Simulation summary

B3LYP predicts that ordered ZrS1.5Se0.5 (space group P3m1) has a theoretical E_g of 1.65 eV.

PBEsol predicts that intermetallic W6Ag (space group Fmmm) has a near-Fermi-level density of states (DOS, window half-width ≈ 0.2 eV) of 0.517 states/eV per atom.

LDA predicts that calcium bismuth tantalum oxide (Ca2BiTaO6) (space group I4/m) has an average electron effective mass of 0.68 m0.

BLYP+U gives MnBiS2Cl (space group C2/m) (+3% biaxial strain in the (001) plane) a net magnetic moment μ of 1.00 μ_B/atom.

MACE-MPA-0 (machine-learned potential) gives HfCrN (space group Cmmm) an atomic volume of 12.3 Å³/atom.

r2SCAN+rVV10 gives zirconium silicon telluride (space group P4/nmm) (-0.5% equibiaxial strain in (100)) an atomic volume of 22.5 Å³/atom. Measurements on unstrained ZrSiTe (P4/nmm) find a volume of 21.58 Å³/atom (diffraction).

SevenNet-l3i5 (machine-learned potential) gives Y2Sc3BN6 (space group P3m1) a heat of formation of -1.16 eV per atom.

PBE predicts that BaSrTi2O6 (space group Amm2) (+1.5% uniaxial strain along [001]) has an average electron effective mass of 0.66 m0.

PBEsol predicts that ordered Si0.5Ge0.25Sn0.25 (space group P-6m2) has a theoretical E_g of 0.00 eV.

SevenNet-0 (machine-learned potential) gives cadmium magnesium gallium oxide (CdMgGa4O8) (space group F-43m) (+2% equibiaxial strain in (001)) a strain energy of 3.930 meV atom⁻¹ and an average of the two in-plane principal stresses (tension taken as positive) of 2.705 GPa.

GW (G₀W₀@PBE) gives antiperovskite Na3OCl (lattice parameters set to Na3OBr values) a theoretical E_g of 3.48 eV.

PBEsol gives ZrSi2N4 (space group R3m) (+1.2% equibiaxial strain in (0001)) (remark: doubtful) a c of 15.07 Å, a minimum distance from N to its nearest neighbors of 1.723 Å and a strain along the (0001) plane normal of -1.788 %.

PBE+U predicts that intermetallic Eu2NiIn8 (space group P4/mmm) has an a-axis lattice constant of 4.706 Å and a c of 12.54 Å.

GFN1-xTB (tight binding) predicts that ordered Ge0.25Si0.75C (space group P3m1) (at 5 GPa) has a theoretical E_g of 1.48 eV.

r2SCAN gives rubidium potassium calcium fluoride (RbKCa2F6) (space group Fm-3m) (under uniaxial strain of +1% in the [001] direction) an average electron effective mass of 0.54 m0.

PBEsol gives Si2GeO6 (space group C222) (under uniaxial strain of +1% in the [100] direction) a strain energy of 0.477 meV atom⁻¹ and a uniaxial stress σ (positive in tension) of 1.188 GPa.

PBEsol predicts that HfO2 (space group Pca21) has an a-axis lattice constant of 5.223 Å, a b-axis length of 5.018 Å, a c of 5.041 Å, a crystal density of 10.58 g/cm³, an avg. NN distance r_NN of 2.061 Å and a minimum distance from O to its nearest neighbors of 2.033 Å. Experimentally, HfO2 (phase not stated) has a density of 10.01 g/cm³.

PBE0 predicts that zinc-blende gallium phosphide has a theoretical minimum direct band gap of 3.519 eV. As measured, it has a smallest direct gap of 2.88 eV (0 K).

MACE-MPA-0 (machine-learned potential) gives barium hafnium titanium oxide (Ba3HfTi2O9) (space group P4/mmm) (under uniaxial strain of +2% in the [001] direction) a strain energy of 3.786 meV atom⁻¹ and a uniaxial stress σ (positive in tension) of 4.309 GPa.

PBEsol gives intermetallic Mn2IrCo (space group C2/m) (at 7.5 GPa) (remark: not the ground state) an a-axis lattice constant of 8.239 Å, a b-axis length of 2.543 Å, a c of 4.274 Å, a crystal density of 13.62 g/cm³ and an avg. NN distance r_NN of 2.406 Å.

PBE gives ordered Cs0.5Na0.5Cl (space group R-3m) an ε(0) of 7.6.

HSE06@PBE predicts that magnesite (magnesium carbonate) (+2% equibiaxial strain in (0001)) has a theoretical E_g of 7.12 eV.

PBE predicts that lead zinc selenide (PbZnSe2) (space group P3m1) has a heat of formation of -0.50 eV per atom.

WC predicts that a 2D sheet of Sn2CO2 (isotropic in-plane strain of +1.5%) has a strain energy of 3.933 meV atom⁻¹ and an average in-plane stress (tensile positive) of 1.679 N/m.

SevenNet-0+D3(BJ) (machine-learned potential) gives tetragonal BaTiO3 (space group P4mm) (-1.2% uniaxial strain along [001]) a lowest q = 0 optical phonon frequency ν_opt (minus sign if imaginary) of -127.5 1/cm.

PBE0@PBE predicts that cadmium tin molybdenum oxide (CdSnMoO6) (space group P312) has a theoretical E_g of 4.28 eV.

CHGNet 0.3.0 (machine-learned potential) gives Pb3Sn3WO12 (space group R3) an elastic stiffness constant C44 of 40.64 GPa, a VRH Poisson's ratio of 0.315, a longitudinal wave velocity of the polycrystalline aggregate of 4.210 km s⁻¹, a polycrystalline shear wave velocity of 2.190 km s⁻¹ and a Debye temperature from elastic wave velocities of 299.9 K.

PBE predicts that potassium tritelluride (space group Pnma) (+1.5% equibiaxial strain in (001)) has an atomic volume of 40.1 Å³/atom. Experimentally, unstrained K2Te3 (Pnma) has a volume of 38.32 Å³/atom (diffraction).

PBE predicts that ordered MoGe0.5Si1.5 (space group Amm2) has an atomic volume of 14.1 Å³/atom.

PBE predicts that Nd3Ni6Al2 (space group Im-3m) has an a-axis lattice constant of 9.070 Å.

PET-OMAD-S (machine-learned potential) predicts that Ca2ZnH6 (space group I4/mmm) (remark: without LO-TO splitting) has a highest Γ-point phonon frequency of 1391 1/cm.

HSE06 predicts that brookite titanium dioxide has a theoretical E_g of 3.79 eV. In experiments on TiO2 (Pbca), the band gap is 3.0 eV (brookite).